Computed values

cubic perovskite BaF3Li / DFT-r2SCAN / elastic constant (C11) 141 GPa / elastic constant (C12) 49.8 GPa / elastic constant (C44) 51.9 GPa; vs lab value: C11 130 GPa, C12 46.5 GPa, C44 48.7 GPa
ScFeAl5 in P4/mmm / DFT-r2SCAN / elastic constant (C11) 200 GPa / elastic constant (C12) 26.0 GPa / elastic constant (C13) 60.7 GPa / elastic constant (C33) 183 GPa / elastic constant (C44) 85.3 GPa / elastic constant (C66) 61.2 GPa
ZrTi2Ru in Immm / DFT-r2SCAN / elastic constant (C44) 74.2 GPa / elastic constant (C55) 70.9 GPa / elastic constant (C66) 56.9 GPa
orthorhombic Cu2Ni2Ti in Immm / DFT-r2SCAN / elastic constant (C11) 194 GPa / elastic constant (C12) 194 GPa / elastic constant (C13) 132 GPa / elastic constant (C22) 199 GPa / elastic constant (C23) 142 GPa / elastic constant (C33) 269 GPa